With PET-OMat-S (machine-learned potential), we obtain for Ca2ScSbO6 [P4/mmm] (remark: without LO-TO splitting) a highest phonon wavenumber at q = 0 (without LO–TO splitting) of 779 1/cm.
With PBEsol, we obtain for BeCd5S4Te2 [P3m1, #156] (remark: without LO-TO splitting) a highest phonon wavenumber at q = 0 (without LO–TO splitting) of 563 1/cm.
With PET-OMat-S (machine-learned potential), we obtain for LaPt4NiGa2 [R-3m, #166] (remark: without LO-TO splitting) a highest phonon wavenumber at q = 0 (without LO–TO splitting) of 243 1/cm.
With PET-OMat-S (machine-learned potential), we obtain for YCuSi [P4/nmm, #129] (remark: without LO-TO splitting) a highest phonon wavenumber at q = 0 (without LO–TO splitting) of 293 1/cm.
Calculations on MoNi7 [Fm-3m, #225] with PBEsol (remark: without LO-TO splitting) yield a highest phonon wavenumber at q = 0 (without LO–TO splitting) of 289 1/cm.
Calculations on InGa4As3P2 [R3m, #160] with PET-OMat-S (machine-learned potential) (remark: without LO-TO splitting) yield a highest phonon wavenumber at q = 0 (without LO–TO splitting) of 347 1/cm.
With EAM (force field), we obtain for Pd2CoNi4 [Imm2, #44] (remark: without LO-TO splitting) a highest phonon wavenumber at q = 0 (without LO–TO splitting) of 278 1/cm.
With PBEsol, we obtain for Rb4ZrTiAs4 [I222] (remark: without LO-TO splitting) a highest phonon wavenumber at q = 0 (without LO–TO splitting) of 334 1/cm.
Calculations on VCr2InB4 [Pmmm, #47] with PBEsol (remark: without LO-TO splitting) yield a highest phonon wavenumber at q = 0 (without LO–TO splitting) of 918 1/cm.
Calculations on YAG (yttrium aluminium garnet) [Ia-3d, #230] with SevenNet-0 (machine-learned potential) (remark: without LO-TO splitting) yield a highest phonon wavenumber at q = 0 (without LO–TO splitting) of 827 1/cm. In the lab, Y3Al5O12 (Ia-3d) shows a highest zone-centre phonon of 857 cm⁻¹ (garnet, powder, 300 K, Raman spectroscopy).
Calculations on VMnIrAu [Pmmm, #47] with LDA (remark: doubtful; without LO-TO splitting) yield a highest phonon wavenumber at q = 0 (without LO–TO splitting) of 241 1/cm.
Calculations on ferrocene (C10H10Fe) [P2_1/c, #14] (under 1 GPa) with rVV10 (remark: without LO-TO splitting) yield a highest phonon wavenumber at q = 0 (without LO–TO splitting) of 3178 1/cm. In the lab, C10H10Fe (P21/c) at ambient pressure shows a highest zone-centre phonon of 3105 cm⁻¹ (powder, 295 K, FTIR in KBr pellet).
With PET-MAD-S 1.6+D3(BJ) (machine-learned potential), we obtain for Cu2CdGeS2Te2 [Fmm2, #42] (remark: without LO-TO splitting) a highest phonon wavenumber at q = 0 (without LO–TO splitting) of 312 1/cm.
Calculations on Mg2ZnO3 [I4/mmm] (-1% biaxial strain in the (100) plane) with PBEsol (remark: without LO-TO splitting) yield a highest phonon wavenumber at q = 0 (without LO–TO splitting) of 570 1/cm.
With HISS, we obtain for Ti3AsO2 [P-3m1, #164] (remark: without LO-TO splitting) a highest phonon wavenumber at q = 0 (without LO–TO splitting) of 439 1/cm.
Calculations on Be2Hg3Se2Te3 [R3m, #160] with PET-OMat-S (machine-learned potential) (remark: without LO-TO splitting) yield a highest phonon wavenumber at q = 0 (without LO–TO splitting) of 466 1/cm.